PBE+D3 predicts that CuAu-ordered GaAlN2 in P-4m2 (-1% biaxial strain in the (001) plane) has a calculated minimum direct band gap of 2.815 eV.
PET-MAD-S 1.6 (machine-learned potential) gives LuCuS2 in P3m1 an atomic volume of 19 Å³ per atom. When LuCuS2 (Pnma) is measured, the volume is 20.06 Å³/atom (diffraction).
revPBE predicts that cubic boron monoarsenide in F-43m (under 7.5 GPa pressure) has a directional harmonic mean hole mass ⟨1/mh*⟩⁻¹ of 0.238 mₑ.
PBEsol predicts that CsCl-type PdCa in Pm-3m has a stiffness matrix element C44 of 30.20 GPa, a free-carrier plasma energy averaged over all directions of 4.727 eV, a product of resistivity and electron mean free path, averaged over directions of 16.48 10⁻¹⁶ Ω m², a polycrystalline Poisson's ratio ν (Hill average) of 0.350, a speed of sound (longitudinal, polycrystalline) of 3.947 km/s and a transverse wave speed cT in a polycrystalline solid of 1.896 km/s.
PET-OMAD-S (machine-learned potential) predicts that cubic zinc(II) sulfide has a speed of sound (longitudinal, polycrystalline) of 5.348 km/s, a transverse wave speed cT in a polycrystalline solid of 2.819 km/s and a Debye temperature ΘD from the average sound velocity of 350.3 K. Experiment gives it a longitudinal speed of sound of 5.31 km/s (sphalerite), a transverse speed of sound of 2.776 km/s (295 K, Voigt-Reuss-Hill average of measured elastic constants) and a Debye temperature of 340 K (β (cubic), single crystal).
optB88-vdW gives B2 AgMg in Pm-3m a density of states N(E) averaged over approximately EF ± 0.2 eV of 0.282 states/eV per atom, an average electron speed at the Fermi level of 12.89 10⁵ m/s, a free-carrier plasma energy averaged over all directions of 8.554 eV and a product of resistivity and electron mean free path, averaged over directions of 9.148 10⁻¹⁶ Ω m².
PBEsol gives fcc iridium (-1.5% isotropic strain within the (001) plane) a density of states N(E) averaged over approximately EF ± 0.2 eV of 0.873 states/eV per atom, an average electron speed at the Fermi level of 8.188 10⁵ m/s, a free-carrier plasma energy averaged over all directions of 10.97 eV, a Drude plasma frequency for light polarized in the basal plane of 10.88 eV, a c-axis unscreened plasma energy of 11.14 eV and a product of resistivity and electron mean free path, averaged over directions of 3.612 10⁻¹⁶ Ω m². Experiment gives Ir (Fm-3m) a product of resistivity and mean free path of 3.8 10⁻¹⁶ Ω m² (film, 295 K, by Fuchs' model, Fuchs-Sondheimer fit of resistivity against thickness).
PBE predicts that AlB2-type yttrium diboride in P6/mmm (-3.6% isotropic strain within the (0001) plane) has a basal-plane ρλ of 8.757 10⁻¹⁶ Ω m², a ρλ product along [001] of 13.86 10⁻¹⁶ Ω m², a strain energy per atom of 39.24 meV atom⁻¹ and a mean in-plane stress σ∥ (positive = tensile) of -14.83 GPa.